Calculated properties

| Crystal | Space group | System | Functional | Remark | Result | experimental value |
|---|---|---|---|---|---|---|
| B2 cobalt aluminide | Pm-3m | - | DFT-PBE | - | bulk modulus K 180 GPa | bulk modulus 162 GPa |
| tetragonal Pt5InP | P4/mmm | - | PET-OMAD-S (machine-learned potential) | - | ΔE_f -0.46 eV per atom | - |
| monoclinic SrAg4SnO4 | C2 | - | MACE-MPA-0 (machine-learned potential) | without LO-TO splitting | highest phonon wavenumber at q = 0 (without LO–TO splitting) 439 cm^-1 | - |
| tetragonal MgLa2GeO6 | P4/mmm | - | B3LYP | - | calculated minimum direct band gap 4.991 eV | - |
| orthorhombic SnGeO2 | Cmc21 | - | DFT-PBE | doubtful: it includes the strain energy of another functional's geometry | ΔE_f -1.05 eV per atom | - |
| NbC | P63/mmc | - | DFT-PBEsol | - | elastic stiffness coefficient c13 191.0 GPa; elastic stiffness coefficient c33 613.9 GPa; elastic stiffness coefficient c44 126.1 GPa; Poisson's ratio (Voigt–Reuss–Hill average) 0.277; longitudinal sound speed in the polycrystalline material 8.119 km/s; transverse elastic wave velocity in the polycrystal 4.511 km/s | NbC (fcc, Fm-3m): Poisson's ratio 0.21 |
| rhombohedral SnPbSTe | R3m | - | DFT (LDA) | doubtful: the gap is so narrow that the bands may be inverted | harmonic mean of the directional hole effective masses 0.472 m_e | - |
| monoclinic ScCu2InO4 | P2/m | -0.5% biaxial strain in the (001) plane | DFT-PBE | doubtful | harmonic mean of the directional hole effective masses 3.633 m_e | - |
| orthorhombic SnMoS4 | Imma | at 1.5 GPa | WC | - | density of electronic states g(E) within roughly 0.4 eV on either side of the Fermi level 0.487 states/eV per atom | - |
| CsCl-type LaHg | Pm-3m | +3% biaxial strain in the (001) plane | DFT-r2SCAN | - | volume per atom 30.0 A^3/atom | unstrained LaHg (Pm-3m): volume 28.85 Å³/atom (diffraction) |
| hexagonal BiTeBr (bismuth tellurobromide) | P63mc | - | rVV10 | - | ΔE_f -0.62 eV per atom | BiTeBr (P3m1): formation enthalpy -127.2 kJ/mol (298 K, from decomposition vapour pressure data) |
| PbO (lead(II) oxide) | - | 2D sheet, on the lattice of SnO | DFT-PBEsol | - | electron affinity 1.83 eV | - |
| SrVBi2 | I4/mmm | - | DFT-PBEsol | - | ΔE_f -0.23 eV per atom | - |
| tetragonal TaTiN | P4/nmm | -0.5% biaxial strain in the (100) plane | DFT-PBEsol | - | density of electronic states g(E) within roughly 0.2 eV on either side of the Fermi level 0.985 states/eV per atom | - |
| In3Se2S | - | 2D sheet | DFT-PBEsol | - | calculated minimum direct band gap 1.608 eV | - |
| HgZn2PAs | P4mm | - | DFT (LDA) | - | density of electronic states g(E) within roughly 0.2 eV on either side of the Fermi level 0.367 states/eV per atom | - |
| trigonal HfWSe2Te2 | P3m1 | - | r2SCAN+rVV10 | - | theoretical density 8.463 g/cm^3; average nearest-neighbor distance 2.669 angstrom; unit-cell edge length a 3.660 angstrom; cell length c 13.11 angstrom; mean bond length between the W site and its 6 nearest neighbours 2.666 angstrom | - |
| MoS2 (molybdenum disulfide) | - | 2D sheet | DFT-HSE06 | - | calculated energy band gap 2.15 eV | - |
| monoclinic ZrTi3O8 | P2 | at 15 GPa | HSEsol | - | calculated minimum direct band gap 4.112 eV | - |
| GeSnS2Se2 | - | 2D sheet, +2.4% uniaxial strain along a shortest lattice vector | DFT-PBEsol | - | electron affinity 5.67 eV | - |
| monoclinic Hf2W5N7 | C2/m | - | DFT-r2SCAN | - | volume per atom 10.6 A^3/atom | - |
| monoclinic CoNi7SiGe7 | Cm | +0.75% biaxial strain in the (100) plane | r2SCAN+rVV10 | - | calculated energy band gap 0.00 eV | - |
| Li3VS4 | P-43m | - | PET-OMat-S (machine-learned potential) | - | ΔE_f -1.12 eV per atom | - |
| MoReS4 | - | 2D sheet | DFT-PBE | - | unit-cell edge length a 3.144 angstrom; lattice parameter b 5.564 angstrom; average nearest-neighbor distance 2.397 angstrom; thickness t measured between outermost atomic centres 3.265 angstrom | - |
| rhombohedral MgSiN2 (magnesium silicon nitride) | R-3m | - | DFT (LDA) | - | energy difference ΔE with respect to the Pna21 phase 203.7 meV per atom | - |
| orthorhombic Li3AsO4 (lithium arsenate) | Pmn21 | +1.2% uniaxial strain along [001] | PET-OMAD-S (machine-learned potential) | - | strain energy 0.547 meV per atom; applied uniaxial stress (σ > 0 for tension) 1.349 GPa | - |
| LaTiNO2 | Pmma | - | mBJ | - | calculated minimum direct band gap 1.552 eV | - |
| rhombohedral Ni2SSe | R-3m | - | DFT-PBE | - | density of electronic states g(E) within roughly 0.4 eV on either side of the Fermi level 0.752 states/eV per atom | - |
| orthorhombic TlGaSe2 (thallium gallium diselenide) | I222 | +1% uniaxial strain along [010] | DFT-PBE | - | volume per atom 27.7 A^3/atom | unstrained TlGaSe2 (I4/mcm): volume 26.01 Å³/atom (diffraction) |
| orthorhombic NiCuAl2 | Cmmm | - | SevenNet-l3i5 (machine-learned potential) | - | bulk modulus K 132 GPa | - |
| tetragonal InLiO | P4/mmm | +1.5% biaxial strain in the (001) plane | DFT (LDA) | - | softest optical mode frequency at q = 0 (negative if unstable) 70.53 cm^-1 | - |
| hexagonal PI3 (phosphorus triiodide) | P63 | - | GW (G0W0 from PBE) | - | calculated minimum direct band gap 3.255 eV | - |